formula & symmetry & case & theory & remark & result & experiment \\
\hline
CaNi7O14 (calcium nickel oxide) & P-3, no. 147 & - & r2SCAN+U+rVV10 & - & mean atomic volume 11.6 Å³/atom & - \\
Co4Th7Ge2Si7 & Cmmm, no. 65 & - & DFT-r2SCAN & - & ρ_calc 8.51 g/cc; E_hull (compound itself excluded from the hull) 54 meV per atom; cohesive energy 5.77 eV per atom; DOS at the Fermi level 0.35 per eV per atom & - \\
Ba3Cr4P4 & I4/mmm & - & r2SCAN+rVV10 & - & magnetic moment 0.00 μB/atom & - \\
La2AlVO6 (lanthanum aluminum vanadium oxide) & C2/m, no. 12 & - & r2SCAN+U & - & ρ_calc 6.50 g/cc; E_hull (compound itself excluded from the hull) 9 meV per atom & - \\
CrMn4Si2 (chromium manganese silicide) & Ibam, no. 72 & - & DFT-r2SCAN & - & modulus of elasticity in shear 72 GPa; Young's modulus E 170 GPa & - \\
SrHgO2 (strontium mercury oxide) & R-3m, no. 166 & K_Sr & the study of a defect (r2SCAN, against HSE06's band edges, with one trapped carrier's self-interaction removed) & - & E_f(defect) at EF = (EV + EC)/2 for the most favorable chemical potentials 0.89 eV & - \\
Al2Te2Se & Pm, no. 6 & - & r2SCAN+rVV10 & - & mean atomic volume 29.7 Å³/atom & - \\
pyrochlore In2Ge2O7 & - & V_O & a hydrogen-like model (on r2SCAN's band mass) & a hydrogen-like estimate & EC − ED (HSE06) 0.01 eV; HSE06 depth of the defect's deepest level from the nearer band edge 0.03 eV & - \\
Nb3S2 & I4/mmm & - & r2SCAN+D4 & - & ρ_calc 6.49 g/cc; E_hull (compound itself excluded from the hull) 70 meV per atom; DOS at the Fermi level 0.37 per eV per atom & - \\
MgPd2Al & Fm-3m & (110) surface & DFT-r2SCAN & - & vacuum work function 4.39 eV & - \\
Cs2PbZnO4 (cesium lead zinc oxide) & Pc, no. 7 & - & DFT-r2SCAN & - & modulus of elasticity in shear 17 GPa; Young's modulus E 45 GPa & - \\
CsAt(110) surface & Pm-3m, no. 221 & - & band alignment in G0W0 (on r2SCAN's bands) & - & ionisation energy of the most stable surface (G₀W₀) 6.60 eV; one-shot GW electron affinity at the most stable facet 1.44 eV & - \\
Y4N2Te3 & Pnnm, no. 58 & - & DFT-r2SCAN & - & heat of formation -1.74 eV per atom & - \\
Mg8Ta3NbN12 & P1 & - & DFT-r2SCAN & - & modulus of elasticity in shear 142 GPa; Young's modulus E 337 GPa & - \\
Pd15CsBS2 & P1, no. 1 & - & DFT-r2SCAN & - & bulk modulus B 70 GPa & - \\
HfTi2B6 & R-3m & (11-23) surface & DFT-r2SCAN & - & surface energy σ 3.13 J/m² & - \\
RuZnLaSr3O8 & Amm2, no. 38 & - & a search for hops corrected in HSE06 (with a learned potential, which alone relaxed some or all structures) & here with no correction for the supercell's size & V_O hopping barrier E_mig for the easiest percolating pathway at the HSE06 level 0.54 eV & - \\
Ni11Ir24In intermetallic & Pmmm, no. 47 & - & DFT-r2SCAN & - & modulus of elasticity in shear 155 GPa; Young's modulus E 399 GPa & - \\
Sc6Os6AuGa16 intermetallic & Fm-3m, no. 225 & - & DFT-r2SCAN & - & modulus of elasticity in shear 68 GPa; Young's modulus E 174 GPa & - \\
CaTi4Sn3O12 (calcium titanium tin oxide) & P2_1/m, no. 11 & - & DFT-HSE06 & - & theoretical energy gap 2.62 eV & - \\
Hf3Be5Tl intermetallic & R-3m, no. 166 & - & r2SCAN+rVV10 & - & ρ_calc 9.64 g/cc; E_hull (compound itself excluded from the hull) 92 meV per atom; cohesive energy 4.78 eV per atom; DOS at the Fermi level 0.46 per eV per atom & - \\
wurtzite-derived β-GaCuO2 & - & - & r2SCAN+rVV10 & - & mean atomic volume 11.7 Å³/atom & volume 11.90 Å³/atom (293 K, diffraction) \\
Magnéli phase Ti7O13(103) surface & - & - & r2SCAN+U & - & adsorption energy E_ads of H2O on a surface metal or metalloid cation -1.62 eV; adsorption energy E_ads of NH3 on a surface metal or metalloid cation -1.66 eV; adsorption energy difference (H2O minus NH3) at a metal or metalloid cation site 0.04 eV & - \\
Cu6SbAsS8 & P-42m & - & DFT-HSE06 & - & theoretical energy gap 0.51 eV & - \\
CoHf2N4 (cobalt hafnium nitride) & Fd-3m, no. 227 & - & DFT-r2SCAN & - & modulus of elasticity in shear 109 GPa; Young's modulus E 277 GPa & - \\
YZrNi2 intermetallic & Amm2, no. 38 & (110) face, NM calculation & DFT-PBEsol & - & surface energy σ 1.48 J/m² & - \\
Sc4MgCu3 intermetallic & Im-3m, no. 229 & - & DFT-r2SCAN & - & mean atomic volume 18.2 Å³/atom & - \\
Y15Ga3TeS11 & P1 & (11-3) surface & DFT-r2SCAN & - & surface energy σ 0.71 J/m² & - \\
Zr3Au4Sn4 intermetallic & P-43m, no. 215 & (221) face & DFT-r2SCAN & may be polar & surface energy σ 1.32 J/m² & - \\
Ir & P-3m1, no. 164 & - & DFT-r2SCAN & - & heat of formation 0.01 eV per atom & - \\
NdThGeTaO8 & C2, no. 5 & - & DFT-r2SCAN & 4f moments left out & magnetic moment 0.00 μB/atom & - \\
Li5Zn2N3 & R-3m & - & DFT-HSE06 & - & theoretical minimum direct band gap 1.89 eV & - \\